KZn2BO3Cl2 (R32): theory against experiment

Lattice constant c. Calculations give 25.81 Å with GGA-PBEsol, 26.38 Å with r²SCAN and 26.85 Å with HSE. Measurements give 26.386 Å (293 K, X-ray diffraction).

Band gap. Calculations give 4.35 eV with r²SCAN, 5.72 eV with HSE06@PBE, 6.05 eV with TASK, 6.28 eV with PBE0, 4.27 eV with r2SCAN+rVV10, 4.31 eV with N12, 3.80 eV with LDA+U, 3.70 eV with optB88-vdW, 4.28 eV with r2SCAN+D4, 5.53 eV with HSE, 3.82 eV with GGA-PBEsol, 3.87 eV with PBE+D3, 3.77 eV with DFT-LDA and 8.56 eV with DD-RSH-CAM. Measurements give 6.39 eV (optical gap, UV absorption) and 6.42 eV (optical gap, UV absorption edge).

Lattice constant a. Calculations give 4.948 Å with r²SCAN, 4.955 Å with GGA-PBEsol and 4.956 Å with HSE. In the lab it is 4.962 Å (293 K, X-ray diffraction).